First-principles data

Compound & Symmetry & Case & Method & Remark & Result & lab value \\
\hline
Li4AsCl & R-3m & - & PBE & - & calculated smallest direct gap 0.450 eV & - \\
In2SbP & P-4m2 & on the lattice of In2AsP & WC & doubtful: so small a gap may close between the k-points & calculated band gap E$_{g}$ 0.08 eV & - \\
RuCoPdSi$_{6}$ & Imm2 & - & PET-OMat-S (machine-learned potential) & - & lowest optical-branch frequency at the BZ center (negative for an imaginary mode) 89.06 cm^-1 & - \\
KNi2In9 & P6/mmm & -1% biaxial strain in the (11-20) plane & PBEsol & - & a-axis length 8.651 angstrom; cell parameter along the c axis 4.262 angstrom; D$_{calc}$ 7.088 g/cm³; average nearest-neighbor distance 2.779 angstrom; minimum distance from K to its nearest neighbors 3.754 angstrom; d$_{max}$ from K to its first coordination shell 4.385 angstrom & unstrained KNi2In9 (P6/mmm): a = 8.791, c = 4.238 Å (293 K, diffraction) \\
AgGaC & F-43m & - & PBEsol & - & E$_{f}$ 1.09 eV per atom & - \\
Ga$_{4}$Sb$_{2}$AsP & P$\bar{4}$2m & - & PBE & - & E$_{f}$ -0.22 eV per atom & - \\
hcp Ag & - & - & PBEsol & - & V/N 16.6 Å3/atom & volume 17.81 Å³/atom (diffraction) \\
LiBiO$_{3}$ & R$\bar{3}$c & - & PBE & - & E$_{f}$ -1.18 eV per atom & - \\
epsilon-Ag$_{3}$Sn & Pmmn & (001) in-plane biaxial strain of -0.8% & PBEsol & - & d$_{max}$ from Ag to its first coordination shell 3.020 angstrom & - \\
YSc$_{4}$GaN$_{6}$ & Cm & - & SevenNet-0+D3(BJ) (machine-learned potential) & - & E$_{f}$ -1.72 eV per atom & - \\
W2TeO9 & Cmmm & +3% shear strain between [100] and [001] & WC & doubtful & electron effective mass 0.21 m₀ & - \\
TiZrBi2Br2 & - & sheet & PBEsol & - & work function φ 4.32 eV & - \\
CdSe & Fm$\bar{3}$m & - & PET-OMat-S (machine-learned potential) & - & V/N 23.7 Å3/atom & CdSe (P63mc): volume 28.05 Å³/atom (diffraction) \\
SnGeO$_{4}$ & - & two-dimensional structure, uniaxially strained by -0.8% along a shortest lattice vector & PET-MAD-S 1.6 (machine-learned potential) & - & E(ε) − E(0) 0.753 meV atom⁻¹; uniaxial stress (tension positive) -1.144 N/m & - \\
MgZnSn$_{2}$Sb$_{4}$ & I$\bar{4}$ & - & MACE-MPA-0 (machine-learned potential) & - & modulus of rigidity (Hill average) 12.45 GPa; E$_{VRH}$ 34.03 GPa; elastic stiffness coefficient c$_{11}$ 51.16 GPa; elastic stiffness coefficient c$_{12}$ 36.14 GPa; elastic stiffness coefficient c$_{13}$ 38.09 GPa; elastic stiffness coefficient c$_{33}$ 56.78 GPa & - \\
MoSSe & - & two-dimensional structure, biaxial strain ε$_{∥}$ = +3% & vdW-DF-cx & - & lowest optical-branch frequency at the BZ center (negative for an imaginary mode) 196.1 cm^-1 & - \\